1. Ca2CuZn2As3 (P63/mmc): DFT-HSE06 net moment 0.00 μB per atom
2. orthorhombic Th(SO4)(SeO3) (Pmn21): HSE06 with spin-orbit coupling calculated band gap 6.43 eV
3. rhombohedral ordered K0.5Na0.5CrO2 (R-3m): r2SCAN+U volume 11.1 Å³ per atom
4. triclinic K6Mn7Sb3O18 (P-1), gap: HSE06, wavelength: 589, thickness: 500: r2SCAN+U with independent particles and HSE06's gap absorption coefficient at 589 nm 0.05 per μm, limiting solar efficiency of a film 500 nm thick 5.6 %, electronic permittivity by independent particles 3.35
5. tetragonal MgMn2Ni4Al (I41/amd): DFT-r2SCAN volume 12.4 Å³ per atom
6. hexagonal K3Ta3Si2O13 (P-62m): r2SCAN+rVV10 volume 13.2 Å³ per atom [measured: volume = 13.34 Å³/atom (diffraction)]
7. cubic La2CrO6 (Fm-3m): DFT-PBE energy of formation -2.50 eV per atom
8. Tl3PbXeF5 (P4/nmm): r2SCAN+rVV10 density 7.22 g/cm³, energy above competing phases 22 meV/atom, cohesive energy 3.37 eV/atom